Simulation summary

## AlGaInP3 (P3m1), -2% isotropic strain within the (0001) plane
DFT-PBE results
unit-cell edge length a: 3.918 Å
unit-cell edge length c: 9.936 Å
ρ_calc: 3.827 g cm⁻³
mean nearest-neighbour (NN) spacing: 2.400 Å
smallest first-neighbour distance of aluminum: 2.364 Å
maximum first-shell Al–neighbour separation r_max: 2.391 Å

## Au3CuSn4 (Pmma), +2% uniaxial strain along [001]
DFT-PBEsol results
unit-cell edge length a: 5.435 Å
lattice parameter b: 4.172 Å
unit-cell edge length c: 15.26 Å
ρ_calc: 10.84 g cm⁻³
mean nearest-neighbour (NN) spacing: 2.740 Å
smallest first-neighbour distance of copper: 2.668 Å

## Zr2Ti4NbN7 (R-3m), at 12 GPa
DFT-PBE results
unit-cell edge length a: 3.053 Å
unit-cell edge length c: 52.42 Å
ρ_calc: 6.652 g cm⁻³
mean nearest-neighbour (NN) spacing: 2.148 Å
smallest first-neighbour distance of zirconium: 2.221 Å
maximum first-shell Zr–neighbour separation r_max: 2.231 Å

## B2SiV5 (I4/mcm)
DFT-r2SCAN results
unit-cell edge length a: 5.758 Å
unit-cell edge length c: 10.71 Å
ρ_calc: 5.696 g cm⁻³
mean nearest-neighbour (NN) spacing: 2.177 Å
smallest first-neighbour distance of vanadium: 2.224 Å
maximum first-shell V–neighbour separation r_max: 2.677 Å
experiment: a = 5.81, c = 10.79 Å (diffraction)

## ordered MgSi0.5Ge0.5O3 (Cm)
DFT-PBE results
unit-cell edge length a: 11.03 Å
lattice parameter b: 2.911 Å
unit-cell edge length c: 6.437 Å
ρ_calc: 4.090 g cm⁻³
mean nearest-neighbour (NN) spacing: 1.829 Å
conventional unit-cell parameter β: 105.5 °

## ordered Si0.5Ge0.25Sn0.25 (P3m1), +2% isotropic strain within the (0001) plane
DFT-PBE results
unit-cell edge length a: 4.197 Å
unit-cell edge length c: 6.764 Å
ρ_calc: 3.983 g cm⁻³
mean nearest-neighbour (NN) spacing: 2.509 Å
smallest first-neighbour distance of germanium: 2.453 Å
maximum first-shell Ge–neighbour separation r_max: 2.536 Å

## HfNb2TiO8 (Pm), at 8 GPa
DFT-r2SCAN results
unit-cell edge length a: 4.757 Å
lattice parameter b: 3.012 Å
unit-cell edge length c: 9.450 Å
ρ_calc: 6.623 g cm⁻³
mean nearest-neighbour (NN) spacing: 1.974 Å
smallest first-neighbour distance of oxygen: 1.928 Å

## Al3AsP2 (P3m1)
DFT-PBEsol results
unit-cell edge length a: 3.917 Å
unit-cell edge length c: 9.597 Å
ρ_calc: 2.836 g cm⁻³
mean nearest-neighbour (NN) spacing: 2.382 Å
smallest first-neighbour distance of arsenic: 2.425 Å
maximum first-shell As–neighbour separation r_max: 2.454 Å

## SmPrCo17 (R3m)
DFT-PBE results
unit-cell edge length a: 8.364 Å
unit-cell edge length c: 12.16 Å

## Br3CsCu2 (Cmcm)
DFT-PBEsol results
unit-cell edge length a: 10.38 Å
lattice parameter b: 12.75 Å
unit-cell edge length c: 5.241 Å
ρ_calc: 4.782 g cm⁻³
mean nearest-neighbour (NN) spacing: 2.618 Å
experiment: a = 9.871, b = 12.348, c = 5.813 Å (diffraction, on the paper's own axes)

## ordered WS0.75Se1.25 (P3m1), ordered, space group P3m1, 30% unlike pairs
PBE+D3(BJ) results
unit-cell edge length a: 3.231 Å
unit-cell edge length c: 25.06 Å
ρ_calc: 8.985 g cm⁻³
mean nearest-neighbour (NN) spacing: 2.473 Å

## ordered Cd0.5Zn0.5WO4 (P2), uniaxial strain ε = +1.6% along [001]
DFT-PBE results
unit-cell edge length a: 4.883 Å
lattice parameter b: 5.924 Å
unit-cell edge length c: 5.131 Å
ρ_calc: 7.536 g cm⁻³
mean nearest-neighbour (NN) spacing: 1.909 Å
smallest first-neighbour distance of tungsten: 1.802 Å

## ordered CuIn0.5Ga0.5Se2 (I-4), -2% isotropic strain within the (001) plane
DFT-PBE results
unit-cell edge length a: 5.658 Å
unit-cell edge length c: 11.85 Å
ρ_calc: 5.494 g cm⁻³
mean nearest-neighbour (NN) spacing: 2.460 Å
smallest first-neighbour distance of indium: 2.631 Å
maximum first-shell In–neighbour separation r_max: 2.631 Å

## CrTe2 (Pa-3), ferromagnetic order
DFT-PBEsol results
unit-cell edge length a: 6.481 Å
ρ_calc: 7.496 g cm⁻³
mean nearest-neighbour (NN) spacing: 2.670 Å

## Ga2In3N6Sc (C2/m), uniaxial strain ε = +2% along [001]
DFT-r2SCAN results
unit-cell edge length a: 5.519 Å
lattice parameter b: 9.495 Å
unit-cell edge length c: 5.628 Å
ρ_calc: 7.350 g cm⁻³
mean nearest-neighbour (NN) spacing: 2.197 Å
smallest first-neighbour distance of gallium: 2.160 Å

## BiNbS2Se2, ultrathin sheet
DFT-PBEsol results
unit-cell edge length a: 3.676 Å
lattice parameter b: 6.884 Å
mean nearest-neighbour (NN) spacing: 2.516 Å
thickness excluding van der Waals radii: 3.137 Å
smallest first-neighbour distance of selenium: 2.676 Å
maximum first-shell Se–neighbour separation r_max: 2.821 Å

## tetragonal CoLa2O4 (I4/mmm), +2% isotropic strain within the (110) plane
DFT-PBE results
unit-cell edge length a: 3.824 Å
unit-cell edge length c: 13.09 Å
ρ_calc: 6.959 g cm⁻³
mean nearest-neighbour (NN) spacing: 2.176 Å
smallest first-neighbour distance of lanthanum: 2.388 Å
maximum first-shell La–neighbour separation r_max: 2.815 Å

## CuO4Sn3 (P4mm)
rev-vdW-DF2 results
unit-cell edge length a: 3.844 Å
unit-cell edge length c: 9.063 Å
ρ_calc: 5.996 g cm⁻³
mean nearest-neighbour (NN) spacing: 2.136 Å

## Co2FePt (Pmmm)
DFT-PBEsol results
unit-cell edge length a: 2.617 Å
lattice parameter b: 3.511 Å
unit-cell edge length c: 5.202 Å
ρ_calc: 12.81 g cm⁻³
mean nearest-neighbour (NN) spacing: 2.473 Å

## Br4CrFe (Cm)
rev-vdW-DF2 results
unit-cell edge length a: 6.616 Å
lattice parameter b: 3.658 Å
unit-cell edge length c: 12.41 Å
ρ_calc: 4.734 g cm⁻³
mean nearest-neighbour (NN) spacing: 2.572 Å
conventional unit-cell parameter β: 92.73 °

## Au2CoCuSn4 (P2/m), uniaxial strain ε = +1.5% along [001]
DFT-r2SCAN results
unit-cell edge length a: 5.284 Å
lattice parameter b: 4.146 Å
unit-cell edge length c: 7.302 Å
ρ_calc: 10.29 g cm⁻³
mean nearest-neighbour (NN) spacing: 2.630 Å
smallest first-neighbour distance of cobalt: 2.622 Å

## Cs2LiVS4 (Fddd)
DFT-PBEsol results
unit-cell edge length a: 5.805 Å
lattice parameter b: 13.63 Å
unit-cell edge length c: 24.03 Å
ρ_calc: 3.156 g cm⁻³
mean nearest-neighbour (NN) spacing: 2.517 Å
smallest first-neighbour distance of cesium: 3.510 Å
experiment: a = 5.832, b = 13.61, c = 24.177 Å (diffraction, on the paper's own axes)

## FeLa2O6Sc (P4/mmm), 3 GPa
DFT-PBEsol results
unit-cell edge length a: 3.912 Å
unit-cell edge length c: 7.717 Å
ρ_calc: 6.672 g cm⁻³
mean nearest-neighbour (NN) spacing: 2.069 Å
mean bond length between the Fe site and its 6 nearest neighbours: 1.916 Å

## ordered Ge0.25Si0.75 (R3m), -2.4% isotropic strain within the (0001) plane
DFT-PBEsol results
unit-cell edge length a: 3.795 Å
unit-cell edge length c: 19.25 Å
ρ_calc: 3.255 g cm⁻³
mean nearest-neighbour (NN) spacing: 2.342 Å
smallest first-neighbour distance of silicon: 2.333 Å
maximum first-shell Si–neighbour separation r_max: 2.402 Å